As measured, ZnSe (α, F-43m) has a formation enthalpy of -157.8 kJ/mol (298.15 K, second-law evaluation, uncertainty 13, torsion-effusion vapour pressure).
Q: What does HSE06 give for ZnSe in P6₃mc, no. 186 (initial symmetry P63mc, configuration 1) (remark: doubtful: it includes the strain energy of another functional's geometry)?
A: The formation enthalpy is -0.87 eV atom⁻¹.

Task: estimate the r²SCAN+D3(BJ)-ATM result for C₈H₁₀BrNO in P1̄, no. 2.
Answer: formation enthalpy -0.28 eV atom⁻¹

Q: What does PBEsol give for UPS in P4/nmm, no. 129?
A: The formation enthalpy is -1.20 eV atom⁻¹.

Q: What does SevenNet-0 (machine-learned potential) give for Rh₂Ru₂WNb in Imm2, no. 44?
A: The formation enthalpy is -0.12 eV atom⁻¹.

Q: What does rev-vdW-DF2 give for ReNbTaS₆ in Cm, no. 8?
A: The formation enthalpy is -0.99 eV atom⁻¹.

Task: estimate the PBEsol result for In₂Ag₆Cu₃ in C2/m, no. 12.
Answer: formation enthalpy 0.03 eV atom⁻¹

Q: What does SevenNet-0 (machine-learned potential) give for Co₅Ti₄Mg in P4/mmm, no. 123?
A: The formation enthalpy is -0.39 eV atom⁻¹.

Q: What does r2SCAN give for In₃N₂As in I4/mmm, no. 139?
A: The formation enthalpy is 0.32 eV atom⁻¹.

Q: What does N12 give for CdGa₅Ba₅ in P6̄m2, no. 187?
A: The formation enthalpy is -0.37 eV atom⁻¹.

Task: estimate the PET-OMat-S (machine-learned potential) result for RuCrBr₆ in C2/m, no. 12 (remark: doubtful: it includes the strain energy of another functional's geometry).
Answer: formation enthalpy -0.55 eV atom⁻¹

Q: What does HSE06 give for Ru₂Sc₄Li in R3̄m, no. 166?
A: The formation enthalpy is -0.41 eV atom⁻¹.

Task: estimate the SevenNet-0 (machine-learned potential) result for Cd₂Co₃ in P4/mmm, no. 123 (remark: doubtful: it relaxed to a cell whose proportions differ from the given one's by over 8%).
Answer: formation enthalpy 0.29 eV atom⁻¹

Q: What does SevenNet-0 (machine-learned potential) give for GdSiO in C2/m, no. 12?
A: The formation enthalpy is -2.13 eV atom⁻¹.

Q: What does HSE06 give for SrCa4Mg in P4/mmm?
A: The formation enthalpy is -0.01 eV atom⁻¹.

In experiments on TlCuS2 (I-42d), the formation enthalpy is -93.59 kJ/mol (298 K, EMF with Cu4RbCl3I2 solid electrolyte).
Task: estimate the BEEF-vdW result for TlCuS₂ in P4̄m2, no. 115.
Answer: formation enthalpy -0.24 eV atom⁻¹

Task: estimate the r2SCAN result for FeTe5 in Cmmm (remark: doubtful).
Answer: formation enthalpy 0.05 eV atom⁻¹

Q: What does r²SCAN+D3(BJ) give for Cu₂AuS₂ in I4/mmm, no. 139?
A: The formation enthalpy is -0.16 eV atom⁻¹.

Q: What does r2SCAN give for CaSe₂ in Pna2₁, no. 33?
A: The formation enthalpy is -1.45 eV atom⁻¹.

Q: What does HSE06 give for Ni₄ZrHf₂Sb₄ in I4̄2m, no. 121 (remark: doubtful: it includes the strain energy of another functional's geometry)?
A: The formation enthalpy is -0.76 eV atom⁻¹.

Q: What does r2SCAN give for CoCu6 in R-3?
A: The formation enthalpy is 0.07 eV atom⁻¹.

Q: What does PBEsol give for InAg₂Ce in P4₂/mmc, no. 131?
A: The formation enthalpy is -0.03 eV atom⁻¹.

Q: What does PBEsol give for CdV₅C₂ in Immm, no. 71?
A: The formation enthalpy is -0.27 eV atom⁻¹.

Q: What does PET-OMat-S (machine-learned potential) give for GaNiPd₆ in P4/mmm, no. 123?
A: The formation enthalpy is -0.21 eV atom⁻¹.

Task: estimate the HSE06 result for Sn₃Au₃CoIn₂ in P3m1, no. 156 (remark: not the ground state).
Answer: formation enthalpy -0.11 eV atom⁻¹